Simulation summary

[HSE06 hybrid DFT] WMoS4, vanadium at the W position in a sheet, 1 in 6 (remark: doubtful): calculated largest gap near EF = 1.368 eV, net spin magnetic moment per cell = 1 μ_B
[r2SCAN meta-GGA] CdZn5Te6 (space group P1), I substituting for Te (site 2 of 6), 1 in 12: calculated largest gap near EF = 1.433 eV, calculated HOMO-LUMO energy gap ΔEHL = 0.000 eV
[DFT-LDA] Se (space group P3121), neutral O interstitial, 27-atom cell: calculated largest gap near EF = 0.353 eV, calculated HOMO-LUMO energy gap ΔEHL = 0.353 eV [experimental value: undoped Se (hexagonal selenium, P3121): band gap = 1.8 eV (quoted experimental value)]
[HSEsol] monoclinic HfO2 (space group P21/c, No. 14), Ta at the Hf position (Ta_{Hf}), 25% Ta: calculated largest gap near EF = 3.683 eV, calculated HOMO-LUMO energy gap ΔEHL = 1.077 eV, net spin magnetic moment per cell = 1 μ_B, largest on-site spin moment = 0.669 μ_B [experimental value: undoped HfO2 (monoclinic, P21/c): band gap = 5.8 eV]
[DFT (PBE)] Si3GeO8 (space group P1, No. 1), Al at the Si position (Al_{Si}) (site 1 of 3), 1 in 6: calculated largest gap near EF = 4.543 eV, calculated HOMO-LUMO energy gap ΔEHL = 0.031 eV
[PBE+D4] rutile ZnF2 (space group P42/mnm, No. 136): calculated largest gap near EF = 3.530 eV, calculated HOMO-LUMO energy gap ΔEHL = 3.530 eV [experimental value: band gap = 7.0 eV]
[DFT (PBEsol)] Cu3VSe4 (space group P-43m, No. 215), As at the Se position (As_{Se}), 25% As: calculated largest gap near EF = 0.708 eV, calculated HOMO-LUMO energy gap ΔEHL = 0.000 eV
[TASK] 2H-CuGaO2 (space group P63/mmc, No. 194): calculated largest gap near EF = 1.494 eV, calculated HOMO-LUMO energy gap ΔEHL = 1.494 eV [experimental value: CuGaO2 (phase not stated): optical gap = 3.6 eV (direct absorption edge, at F and L points)]
[HSE06@PBE] Na4SeSO8 (space group F222), Cl substituting for O (4-fold site), 1 in 16: calculated largest gap near EF = 3.230 eV, calculated HOMO-LUMO energy gap ΔEHL = 1.721 eV, net spin magnetic moment per cell = 1 μ_B, largest on-site spin moment = 0.140 μ_B
[WC] BaZrO3 (space group Cmmm, No. 65), In at the Zr position (In_{Zr}), under +0.8% of biaxial strain in the (110) plane, 25% In (remark: doubtful: the moment doesn't fit the electron count, so bands are partly filled on this k-mesh): calculated largest gap near EF = 3.660 eV, calculated HOMO-LUMO energy gap ΔEHL = 0.000 eV [experimental value: undoped BaZrO3 (cubic perovskite, Pm-3m): band gap = 5.3 eV]
[HSE06 hybrid DFT] Pb2SSe (space group P3m1, No. 156), neutral Se on the S site (Se_{S}), 36-atom cell: calculated largest gap near EF = 1.605 eV, calculated HOMO-LUMO energy gap ΔEHL = 1.605 eV [experimental value: undoped PbS0.5Se0.5 (alloy, Fm-3m): band gap = 0.33 eV (300 K)]
[GFN1-xTB (tight binding)] C (space group R-3m, No. 166), substitutional Sb atom (Sb_{C}), under +0.5% of biaxial strain in the (111) plane, 1 in 32: calculated largest gap near EF = 2.616 eV, calculated HOMO-LUMO energy gap ΔEHL = 0.000 eV [experimental value: undoped C (diamond II, Fd-3m): band gap = 5.47 eV]
[GFN1-xTB (tight binding)] SnSi4C5 (space group R3m, No. 160), neutral C on the Si site (C_{Si}) (site 4 of 4), 30-atom cell: calculated largest gap near EF = 1.416 eV, calculated HOMO-LUMO energy gap ΔEHL = 1.416 eV
[PBE0] CsCrS2 (space group R-3m): calculated largest gap near EF = 3.125 eV, calculated HOMO-LUMO energy gap ΔEHL = 3.125 eV, largest on-site spin moment = 2.951 μ_B
[HSE06@PBE] Ge7Si3 (space group R3m, No. 160), neutral Si on the Ge site (Si_{Ge}) (site 5 of 7), 30-atom cell: calculated largest gap near EF = 1.002 eV, calculated HOMO-LUMO energy gap ΔEHL = 1.002 eV
[PBE+D3(BJ)] MgZn5O6 (space group R3, No. 146), Li at the Zn position (Li_{Zn}) (site 1 of 3), 1 in 20: calculated largest gap near EF = 1.627 eV, calculated HOMO-LUMO energy gap ΔEHL = 0.000 eV